Simulation summary

DFT (LDA) gives MoSSe (P-6m2) an atomic volume of 18.2 Å³/atom.
DFT (r2SCAN) predicts that B1 GaP has a N(E) within ~0.2 eV of E_F of 0.513 states/eV per atom, a ⟨v_F⟩ of 8.090 10⁵ m/s and an energy relative to zinc blende of 504.1 meV atom⁻¹.
CHGNet 0.3.0 (machine-learned potential) gives AlGe2TaO6 (P4/mmm) (at 10 GPa) an atomic volume of 11.2 Å³/atom.
DFT-PBEsol predicts that La2ZnVO6 (P4/mmm) has a net spin moment of 0.09 μB/atom.
DFT-PBE predicts that CoPtNi2 (P2/m) has a net spin moment of 0.85 μB/atom.
DFT-PBEsol predicts that Ag (Fm-3m) has a N(E) within ~0.2 eV of E_F of 0.263 states/eV per atom, a ⟨v_F⟩ of 14.16 10⁵ m/s, a Hill shear modulus of 35.14 GPa, a Hill-averaged Young's modulus of 95.99 GPa, a C12 of 106.9 GPa and a C44 of 53.60 GPa. When it is measured, the shear modulus is 28 GPa (single crystal), the Young's modulus is 82.7 GPa (isotropic), the C12 is 97.3 GPa (0 K, adiabatic) and the C44 is 45.5 GPa (cubic, single crystal, 298 K, adiabatic).
revPBE+D3(BJ) predicts that Bi2Te3 (R-3m) has an atomic volume of 33.0 Å³/atom. In experiments on Bi2Te3 (R-3m), the volume is 33.95 Å³/atom (diffraction).
DFT (r2SCAN) predicts that CuBiF4 (R-3m) (external pressure of 10 GPa) (remark: doubtful) has a harmonic average of the effective mass of holes over crystal directions of 5.635 m₀.